With DFT-r2SCAN, we obtain for TiRbO$_3$ [No. 12] a V/N of 16.0 Å3/atom. With DFT-r2SCAN, we obtain for NbKO$_2$ [No. 166] a theoretical density of 5.28 g/cm3, an energy relative to the most stable decomposition products of 252 meV/atom, an E$_{coh}$ per atom of 5.34 eV per atom and an electronic DOS g(E$_F$) of 0.46 per eV per atom. Calculations on the (20-23) surface of FeV3N4 [P63/mmc] with DFT-r2SCAN yield a γ$_{surf}$ of 2.66 J m⁻². With DFT-r2SCAN, we obtain for In$_2$BeSiS$_4$ [No. 2] a theoretical density of 3.43 g/cm3 and an E$_{coh}$ per atom of 3.85 eV per atom. With DFT-r2SCAN, we obtain for an isolated Cu solute atom in chi-Re$_{24}$W$_5$ a solution energy of Cu relative to its pure element of 0.71 eV, an enthalpy of solution of Cu at saturation of 0.71 eV, a lattice volume change per dissolved copper atom of -1.8 Å3 and a solution enthalpy difference (at saturation minus from the element) of 0.00 eV. With r2SCAN+rVV10, we obtain for MgTe [P-3m1] a V/N of 33.1 Å3/atom. In the lab, MgTe (P63mc) shows a volume of 33.00 Å³/atom (diffraction). With DFT-r2SCAN, we obtain for TaZrCN [No. 123] a shear modulus of 191 GPa and an E of 472 GPa. Calculations on Sc4Hf3N8 [R-3m] with DFT-r2SCAN yield a net spin moment of 0.00 μB/atom.